First-principles data

Mg2Sn3 intermetallic in Imma
functional: DFT-r2SCAN
avg. Bader charge (Mg): 1.52 e
avg. Bader charge (Sn): -1.02 e

CaNi12 intermetallic in I4/mmm
functional: DFT-r2SCAN
plasma frequency ω_p: 4.11 eV
√⟨v_F²⟩: 2.51 ×10⁵ m/s
ρ·λ: 11.3 ×10⁻¹⁶ Ω m²
minimum unscreened plasma frequency: 4.03 eV
Drude plasma energy (maximum over directions): 4.27 eV
ρ_0λ along the best axis: 10.9 ×10⁻¹⁶ Ω m²

LiInSi2O6 in C2/c
functional: DFT-r2SCAN
ΔH_f: -2.66 eV atom⁻¹

In2VO5 (indium vanadium oxide) in Cmcm
functional: DFT-HSE06
computed E_g^dir: 2.78 eV

Ba3Sr3Ag2Au intermetallic in P-62m
functional: DFT-r2SCAN
ΔH_f: -0.27 eV atom⁻¹

BaAgVTe3 in P21/m
functional: r2SCAN+rVV10
Te 5s orbital occupancy per atom: 1.8
normalized first moment of the occupied Te 5s projected density of states about E_F: -11.01 eV
Te 5p orbital occupancy per atom: 4.9
normalized first moment of the occupied Te 5p projected density of states about E_F: -2.54 eV

IrPdSi (iridium palladium silicide) in Pnma
functional: DFT-r2SCAN
elastic constant C44: 40.5 GPa
elastic constant C55: 61.7 GPa
elastic constant C66: 80.5 GPa

AgAsSe2 in P3m1
functional: r2SCAN shifted to the HSE06 gap + SOC
refractive index at 589 nm (E ⊥ c): 3.50
index of refraction for c-polarized light (589 nm): 3.20

monazite-type YPO4
functional: DFT-r2SCAN
slope of E_g versus pressure: 28.8 meV/GPa
computed ∂E_g/∂(ln V): -3.91 eV
computed derivative of the smallest direct gap with respect to ln V: -4.29 eV
K: 136 GPa
expt.: YPO4 (zircon, I41/amd): bulk modulus = 149 GPa (300 K, synchrotron powder XRD)

C14H9IN2 in P-1
functional: r2SCAN+rVV10
elastic constant C24: 1.6 GPa
elastic constant C25: -3.3 GPa
elastic constant C26: -2.3 GPa
elastic constant C34: 2.3 GPa
elastic constant C35: -4.3 GPa
elastic constant C36: -1.2 GPa

La2Pd4AuSb3 in P-4m2
functional: DFT-r2SCAN
average atomic basin volume of lanthanum from Bader analysis: 23.1 Å3
average atomic basin volume of palladium from Bader analysis: 20.6 Å3
average atomic basin volume of gold from Bader analysis: 22.7 Å3
average atomic basin volume of antimony from Bader analysis: 24.0 Å3

Na2Hg2IrO6 (sodium mercury iridium oxide) in C2/m
functional: DFT-r2SCAN
computed electronic band gap: 0.84 eV

MgCu5Al7 in Imm2
functional: DFT-r2SCAN
average atomic basin volume of magnesium from Bader analysis: 6.3 Å3
average atomic basin volume of copper from Bader analysis: 18.6 Å3
average atomic basin volume of aluminum from Bader analysis: 12.4 Å3

L12 ScPt3
functional: DFT-r2SCAN
imaginary part of the dielectric constant due to interband transitions at 0.5 eV: 13
imaginary part of the dielectric constant due to interband transitions at 0.75 eV: 30
imaginary part of the dielectric constant due to interband transitions at 1 eV: 20
imaginary part of the dielectric constant due to interband transitions at 1.25 eV: 19
imaginary part of the dielectric constant due to interband transitions at 1.5 eV: 19
imaginary part of the dielectric constant due to interband transitions at 2 eV: 27

Ni4CoO8 (nickel cobalt oxide) in C2/m
functional: r2SCAN+U
Co-site V_zz: -0.94 ×10²¹ V/m²
EFG asymmetry (Co): 0.84
magnitude of the Co quadrupole coupling constant: 9.60 MHz
maximum cobalt nuclear quadrupole resonance (NQR) frequency: 1.90 MHz

SrSn3Sb4 (strontium tin antimonide) in Pnma, 121Sb Mössbauer resonance
functional: r2SCAN+rVV10
average isomer shift relative to InSb: -0.73 mm/s

Ag5Zn in P-62m
functional: DFT-r2SCAN
plasma frequency ω_p: 8.15 eV
√⟨v_F²⟩: 12.9 ×10⁵ m/s
ρ·λ: 9.87 ×10⁻¹⁶ Ω m²
minimum unscreened plasma frequency: 7.87 eV
Drude plasma energy (maximum over directions): 8.69 eV
ρ_0λ along the best axis: 9.18 ×10⁻¹⁶ Ω m²

RbCoAsCl6 in C2
functional: DFT-HSE06
computed E_g^dir: 3.73 eV

CdOH in C2/m
functional: r2SCAN+rVV10 shifted to the HSE06 gap
long-wavelength refractive index: 2.24
high-frequency dielectric constant: 5.03
RI at 589 nm: 2.47
long-wavelength birefringence: 0.092
birefringence at a wavelength of 589 nm: 0.161
direct optical absorption onset E_onset at 1 μm⁻¹: 2.84 eV

Ta2MnFeIr2Zn2 in P-4m2
functional: DFT-r2SCAN
maximum ρλ over the transport axes: 33.0 ×10⁻¹⁶ Ω m²
spin polarisation of the current: 20 %

In12Ga4Rh2O15 (indium gallium rhodium oxide) in Pmn21
functional: DFT-r2SCAN
E_above_hull: 0.0 meV per atom
cohesion energy: 4.41 eV atom⁻¹
D_calc: 7.06 g/cm3

FeCo2Pt intermetallic in I4/mmm
functional: DFT-r2SCAN
imaginary part of the dielectric constant due to interband transitions at 0.5 eV: 68
imaginary part of the dielectric constant due to interband transitions at 0.75 eV: 44
imaginary part of the dielectric constant due to interband transitions at 1 eV: 32
imaginary part of the dielectric constant due to interband transitions at 1.25 eV: 31
imaginary part of the dielectric constant due to interband transitions at 1.5 eV: 32
imaginary part of the dielectric constant due to interband transitions at 2 eV: 26

La2IrSn2 intermetallic in C2/m
functional: DFT-r2SCAN
DOS at E_F: 0.45 per eV per atom

2H-ZnS
functional: DFT-HSE06
computed E_g^dir: 3.44 eV
computed electronic band gap E_g with SOC included: 3.42 eV
expt.: band gap = 3.91 eV (2H, 2 K, gap at Gamma)